First-principles data

formula & symmetry & case & functional & remark & result & experiment \\
\hline
LuNaSSe & R$\bar{3}$m & - & DFT (PBEsol) & - & formation energy -1.55 eV/atom & - \\
Mg$_2$Y$_3$Sn & P$\bar{3}$m1 & - & r2SCAN-L & - & formation energy -0.37 eV/atom & - \\
WZ indium monophosphide & - & -0.8% biaxial strain in the (11-20) plane & hybrid DFT (HSE06) & - & computed min. direct gap 1.498 eV & InP (P63mc): band gap = 1.42 eV (nanostructure, 300 K, photoluminescence) \\
BeMg$_3$Se$_4$ & I$\bar{4}$2m & - & PET-MAD-S 1.6 (machine-learned potential) & without LO-TO splitting & highest Γ-point phonon frequency 456 cm⁻¹ & - \\
ScGaAl$_2$N$_4$ & P$\bar{4}$2m & +1% biaxial strain in the (001) plane & r2SCAN+rVV10 & - & V/N 11.7 Å³/atom & - \\
LaIn$_4$AgS$_8$ & R3m & - & DFT (r2SCAN) & - & formation energy -0.98 eV/atom & - \\
LaAlIn$_2$O$_6$ & R$\bar{3}$ & - & DFT (PBEsol) & doubtful: two programs disagree under PBEsol & birefringence n$_∥$ − n$_⊥$ relative to the optic axis -0.039 & - \\
LuTaN$_2$O & Pmc2$_1$ & - & DFT (r2SCAN) & - & m$_h$* (harmonic average over directions) 0.673 m_e & - \\